1. BeS (P-3m1): DFT (LDA) average volume per atom 15.0 Å³ per atom
2. Bi2Te3 (R-3m), at 3 GPa: DFT (PBEsol) average volume per atom 30.6 Å³ per atom [experiment: Bi2Te3 (R-3m) at ambient pressure: volume 33.95 Å³/atom (diffraction)]
3. TiW3Co8 (P-4m2): DFT (PBEsol) average volume per atom 11.7 Å³ per atom
4. Ag2CdSnTe4 (I-42m), under uniaxial strain of -1% in the [001] direction: PET-OMat-S (machine-learned potential) average volume per atom 34.9 Å³ per atom
5. 6R-TaSe2 (R3m): rVV10 average volume per atom 22.7 Å³ per atom [experiment: TaSe2 (P63/mmc): volume 21.75 Å³/atom (diffraction)]
6. Ag9Pt (Pmmm): DFT (r2SCAN) average volume per atom 17.0 Å³ per atom
7. Co3IrGe4 (C2/m): hybrid DFT (HSE06) average volume per atom 13.7 Å³ per atom
8. Hf2RuAl3 (P6_3/mmc): MACE-MPA-0 (machine-learned potential) average volume per atom 16.8 Å³ per atom
9. TiTaRe3 (Fmm2), under an applied pressure of 20 GPa: DFT (r2SCAN) average volume per atom 14.6 Å³ per atom
10. L1₂-ordered Pt3Ag: OFR2 average volume per atom 15.4 Å³ per atom [experiment: volume 14.83 Å³/atom (diffraction)]
11. V4Pd4AgAu3 (C2), biaxial ε∥ = -1%, (001) plane: MACE-MPA-0 (machine-learned potential) average volume per atom 15.3 Å³ per atom
12. Be2STe (Pmc21): DFT (PBEsol) average volume per atom 17.9 Å³ per atom
13. Ca3PbSe4 (P4/mmm): DFT (PBEsol) average volume per atom 26.3 Å³ per atom
14. monoclinic InNbO4, under uniaxial strain of +0.8% in the [100] direction: DFT (PBEsol) average volume per atom 12.1 Å³ per atom [experiment: unstrained InNbO4 (P2/c): volume 11.96 Å³/atom (diffraction)]
15. Nb7Co (Im-3m): hybrid DFT (HSE06) average volume per atom 17.1 Å³ per atom
16. C4H8I4Sn (P-421c), at 4.5 GPa: DFT (LDA) average volume per atom 14.3 Å³ per atom [experiment: C4H8I4Sn (P-421c) at ambient pressure: volume 19.25 Å³/atom (298 K, diffraction)]
17. MgCdZnS3 (P6_3mc): SCAN+rVV10 average volume per atom 22.1 Å³ per atom
18. InHF2 (P63/mmc): DFT (PBEsol) average volume per atom 18.6 Å³ per atom
19. Ag2InGaTe4 (I-42m): hybrid DFT (HSE06) average volume per atom 32.4 Å³ per atom
20. ZnTe (P63mc), -1% biaxial strain in the (0001) plane: AM05 average volume per atom 27.8 Å³ per atom [experiment: unstrained ZnTe (F-43m): volume 28.22 Å³/atom (diffraction)]
21. AuCuBr6 (R-3): SevenNet-l3i5 (machine-learned potential) average volume per atom 28.1 Å³ per atom
22. In5Ga3P8 (C2/m): SevenNet-0 (machine-learned potential) average volume per atom 19.5 Å³ per atom
23. BiTlF6 (Fm-3m), under uniaxial strain of +2.4% in the [001] direction: DFT (PBEsol) average volume per atom 21.8 Å³ per atom
24. Sc4BiSe3 (I4/mmm): DFT (r2SCAN) average volume per atom 22.2 Å³ per atom
25. FeNiF6 (R-3): DFT (PBEsol) average volume per atom 11.9 Å³ per atom
26. Ta2Ir5Co (Amm2), +0.5% biaxial strain in the (001) plane: DFT (r2SCAN) average volume per atom 14.6 Å³ per atom
27. Sn5SSe3Te (R3m), under an applied pressure of 3 GPa: DFT (PBEsol) average volume per atom 25.4 Å³ per atom
28. CoSnBr6 (R-3): N12 average volume per atom 27.4 Å³ per atom
29. BiTlSeTe (P-6m2): PET-OMat-S (machine-learned potential) average volume per atom 33.6 Å³ per atom
30. Sr2RhCdN (P4/mmm), under uniaxial strain of -1% in the [001] direction: DFT (LDA) average volume per atom 21.3 Å³ per atom
31. Rh7Au (Fm-3m): HSE12s average volume per atom 13.9 Å³ per atom
32. CrBi4Te7 (C2/m), biaxial ε∥ = -0.8%, (010) plane: DFT (r2SCAN) average volume per atom 33.8 Å³ per atom